First-principles data

- WTeSe (Pm), sheet, 1 layer: r2SCAN+rVV10 (remark: doubtful) electron affinity χ 4.8 eV
- zincblende CdTe (F-43m): revTPSS atomic volume 35 Å3/atom; vs experiment: volume = 34.01 Å³/atom (diffraction)
- Ni₅Pt₄Fe₃ (Pmmm), zinc on the platinum site (site 1 of 2), 25% Zn doping: r2SCAN lattice constant a 3.693 Å, length of lattice vector b 3.641 Å, cell parameter along the c axis 11.15 Å, mean distance between the dopant and its 12 nearest neighbours 2.604 Å, volumetric strain based on volume per atom -1.638 %
- TaTi3Si4 (Pmmm), neutral Si vacancy (site 1 of 2), 32-atom cell, from the pure elements: PBEsol formation energy 2.3 eV
- GaCo₃Fe₂(110) slab (P4/mmm), film thickness 4.0 Å: PBEsol work function φ 4.9 eV
- HfSnGe2O8 (P2/m): LDA harmonic mean of the directional hole effective masses 1.485 m0
- Li2Zn2GaSb (Pm): PBE lattice constant a 7.721 Å, length of lattice vector b 4.413 Å, cell parameter along the c axis 9.837 Å
- BiSbS₃ (P2₁/m), two-dimensional (2D) nanosheet, 1-layer-thick film: LDA electron affinity χ 5.5 eV
- Al6PN2As3 (P31m), neutral P-on-N antisite, 36-atom cell, from the pure elements: PET-OMAD-S+D3(BJ) (machine-learned potential) formation energy 1.0 eV
- TaV2Mn3Sn2 (Amm2): PET-OMat-S (machine-learned potential) atomic volume 16 Å3/atom
- Ta₂O₅ (Cm), neutral vacant oxygen site (site 8 of 11), 42-site supercell, μ_O at the O-rich limit: MACE-MPA-0 (machine-learned potential) formation energy 4.0 eV
- HgPdCs₂I₆ (I4/mmm), neutral vacant mercury site, 40-atom cell, chemical potentials of the pure elements: LDA (remark: doubtful: it includes the strain energy of another functional's geometry) formation energy 1.5 eV
- Al₃CoRu₂ (Cmmm): SevenNet-0 (machine-learned potential) E_form -0.7 eV/atom
- CuCa₂O₂Br₂, neutral vacant calcium site in a sheet, 28-atom cell, chemical potentials of the pure elements: PET-OMAD-S (machine-learned potential) formation energy 6.2 eV
- Ga₂CaAs₂ (R-3m): PBE E_form -0.6 eV/atom
- rocksalt KH(001) slab, film thickness 22.4 Å: revPBE (remark: doubtful: it includes the strain energy of another functional's geometry) γ_surf 0.1 J/m2